First-principles data

Formula	Space group	System	Functional	Result	experiment
Ag$_3$AuSe$_2$	R32	-	r2SCAN	volume 22.3 A^3/atom	Ag3AuSe2 (I4132): volume 20.52 Å³/atom (diffraction)
CuZn$_2$GaTe$_4$	I-42m	(100)-plane biaxial strain: +1.6%	MACE-MPA-0 (machine-learned potential)	volume 29.5 A^3/atom	-
NbRuCu	I4mm	-	PET-MAD-S 1.6 (machine-learned potential)	lowest optical phonon frequency at Γ (imaginary shown as negative) 176.3 1/cm	-
InGaSn$_2$	P4/mmm	-	r2SCAN	a-axis lattice constant 3.373 angstrom; c lattice constant 8.755 angstrom; crystallographic density D$_x$ 7.034 g cm⁻³; average nearest-neighbor distance ⟨d$_{NN}$⟩ 3.158 angstrom	-